Simulation summary

formula, symmetry, case, functional, remark, theoretical energy gap [eV], experiment
orthorhombic HfTiNbN3(010) surface, "Imm2, #44", 4.4 Å thick film, DFT (PBE), -, 0.00, -
tetragonal In2WO6(001) surface, "P42/mnm, #136", 14.5 Å thick film, HSE06 hybrid DFT, -, 2.65, -
WMoSe4, C2/m, "sheet, 1 layer", DFT-LDA, -, 1.59, "Mo0.5W0.5Se2 (monolayer, P63/mmc): optical gap = 1.57 eV (monolayer, 300 K, photoluminescence)"
GaSb, -, "(11-20) film, about 8 Å thick, with As for the outermost Sb", PBE+D4, -, 1.24, -
Sr4As2O, -, "(100) film, film thickness ~7 Å, plane indexed on the ordered lattice, Ba replacing the outermost Sr atoms", PBE+D3, -, 0.00, -
InP, -, "(110) film, t ≈ 8 Å, outermost In atoms replaced with Al", DFT (PBEsol), -, 0.00, -
zinc-blende CdO, -, -, r2SCAN meta-GGA, doubtful: so small a gap may close between the k-points, 0.04, "CdO (phase not stated): band gap = 0.84 eV (100 K, indirect, thermoreflectance)"
RuSeTe, Pmn21, "(100) surface, 5.9 Å film", DFT-LDA, -, 0.00, -
orthorhombic ordered PbS0.5Te0.5, "Pmm2, #25", -, HSE06 hybrid DFT, -, 0.89, -
rhombohedral NbBSi2(11-20) surface, "R3m, #160", 6.2 Å thick film, DFT (PBE), -, 0.00, -
monoclinic Na2LiN3C3O3, "Cm, #8", -, GW (G0W0 from PBE), -, 7.63, -
rhombohedral ordered InSe0.5S0.5, "R3m, #160", "sheet, 4 ML", rVV10, -, 0.62, -
In3Al2P5, I-4m2, "(100) surface, 4.0 Å film", r2SCAN meta-GGA, -, 1.99, "In3Al2P5 (alloy, P63mc): band gap = 2.23 eV (nanostructure, 300 K, photoluminescence)"
BiSbSeTe2, P21/m, "sheet, 2 layers", r²SCAN+D3(BJ), -, 0.71, -
rhombohedral La2ScAlO6, "R-3, #148", -, PBE0, -, 6.99, -
hexagonal La2O3, -, -, HSE06 hybrid DFT, -, 5.28, "band gap = 6.0 eV (indirect, approximate)"
rhombohedral ordered MgIn0.5Ga1.5O4, "R-3m, #166", -, HSE06@PBE, -, 4.04, -
AuS, -, "(10-10) film, about 10 Å thick", r2SCAN meta-GGA, -, 0.00, -
monoclinic Al5InAs6, "Cm, #8", -, HSE06 hybrid DFT, -, 2.10, -
chalcopyrite CuGaSe2, I-42d, "(110) surface, 9.9 Å film", WC, -, 1.14, "bulk CuGaSe2 (chalcopyrite, I-42d): band gap = 1.68 eV"
trigonal ordered Ga0.75Al0.25As, "P3m1, #156", -, r2SCAN meta-GGA, -, 1.08, "Ga0.75Al0.25As (alloy, F-43m): band gap = 1.81 eV (film, 300 K, direct, reflectivity)"
Na4Au2SbAs, Amm2, -, DFT (PBE), -, 0.33, -
Sc3Al2InN6, Cm, -, mBJ, -, 2.05, -
monoclinic SnGe2N4(010) surface, "P21/m, #11", 6.4 Å thick film, HSE06@PBE, -, 1.69, -